monoclinic Sr2Si2As3P (space group C2, monoclinic) / HLE16 (remark: doubtful) / electron effective mass 0.49 electron masses
trigonal SrSbAsO6 (space group P312, trigonal) / DFT (PBEsol) (remark: doubtful) / hole mass (harmonic mean over directions) 4.157 m_e
tetragonal MgTiIrPt (space group I-4m2, tetragonal) / r2SCAN meta-GGA / resistivity times mean free path, ρλ (in the basal plane) 134.1 10⁻¹⁶ Ω m² / resistivity times mean free path, ρλ (along c) 5.588 10⁻¹⁶ Ω m²
trigonal lithium hexafluorostannate (space group P-31m, trigonal) / HSE06 hybrid DFT / calculated band gap 7.9 eV
rock-salt ScSe (space group Fm-3m), +0.75% biaxial strain in the (110) plane / SevenNet-l3i5 (machine-learned potential) / energy relative to the unstrained cell 0.784 meV/atom / mean in-plane stress, positive in tension 0.807 GPa
rock-salt indium(II) telluride, -3% uniaxial strain along [111], other dimensions held / r2SCAN meta-GGA / mean distance to the nearest neighbour 3.083 Å / shortest distance from In to its first shell of neighbours 3.083 Å / longest distance from In to its first shell of neighbours 3.083 Å
monoclinic PbSbO2I (space group P21/m, monoclinic) / HSE06 hybrid DFT / calculated band gap 3.0 eV; vs experimental value: PbSbO2I (alloy, I4/mmm): band gap = 2.48 eV (UV/Vis diffuse reflectance)
hexagonal SrAu3Ga2 (space group P6/mmm, hexagonal) / PET-OMAD-S (machine-learned potential) / lowest optical phonon at the zone centre (negative if imaginary) 25.81 cm⁻¹
tetragonal Ge3C (space group P-4m2, tetragonal) / optPBE-vdW / formation energy 0.5 eV per atom
Rh4As4Se3S (space group R3) / r2SCAN meta-GGA / formation energy -0.7 eV per atom
hexagonal TiNbAl (space group P63/mmc, hexagonal) / rev-vdW-DF2 / elastic constant C33 304.7 GPa / elastic constant C44 60.64 GPa / Poisson's ratio (Hill average) 0.272 / longitudinal speed of sound in a polycrystal 6.588 km/s / transverse speed of sound in a polycrystal 3.686 km/s / elastic Debye temperature 477.6 K
tetragonal Y2SeOF2 (space group P4mm, tetragonal) / CAM-B3LYP / calculated band gap 5.2 eV
Pd2CuIn (space group I4/mmm) / HSE12 / lowest optical phonon at the zone centre (negative if imaginary) 120.2 cm⁻¹
MgLaGa2 (space group P4/mmm) / optPBE-vdW (remark: without LO-TO splitting) / highest zone-center phonon 204 cm⁻¹
rhombohedral Sc2InAl2N5 (space group R-3m, rhombohedral), at 8 GPa / DFT (PBEsol) / lowest optical phonon at the zone centre (negative if imaginary) 106.3 cm⁻¹ / mean lattice thermal conductivity at 300 K 17.08 W/(m K) / lattice thermal conductivity across the c axis at 300 K 20.06 W/(m K) / lattice thermal conductivity along the c axis at 300 K 11.12 W/(m K) / mean lattice thermal conductivity at 300 K with a single isotope of each element 17.09 W/(m K)
AgBiF4 (space group I41/amd) / r2SCAN+D4 / formation energy -2.1 eV per atom
wurtzite-stannite copper zinc tin sulphide / r2SCAN meta-GGA / volume 20 Å³ per atom; vs experimental value: Cu2ZnSnS4 (I-4): volume = 20.02 Å³/atom (293 K, diffraction)
KAgCu2Br4 (space group I222) / HSEsol / calculated smallest direct gap 3.886 eV
trigonal RbPbTlBr6 (space group P312, trigonal) / r2SCAN+rVV10 / formation energy -1.2 eV per atom
rhombohedral lanthanum iron oxide / r2SCAN+rVV10 / volume 12 Å³ per atom; vs experimental value: LaFeO3 (Pnma): volume = 12.14 Å³/atom (275 K, diffraction)
BaCd2AgZn (space group I4mm) / r2SCAN meta-GGA / formation energy -0.3 eV per atom
orthorhombic SnVGe2 (space group Pmc21, orthorhombic) / r2SCAN meta-GGA (remark: without LO-TO splitting) / highest zone-center phonon 312 cm⁻¹
orthorhombic caesium lead bromide / PET-OMAD-S+D3(BJ) (machine-learned potential) / volume 34 Å³ per atom; vs experimental value: volume = 39.66 Å³/atom (293 K, diffraction)
tetragonal Zr2AgAl (space group P4/mmm, tetragonal) / PET-OMAD-S (machine-learned potential) / elastic constant C44 69.66 GPa / Poisson's ratio (Hill average) 0.305 / longitudinal speed of sound in a polycrystal 4.810 km/s / transverse speed of sound in a polycrystal 2.547 km/s / elastic Debye temperature 318.5 K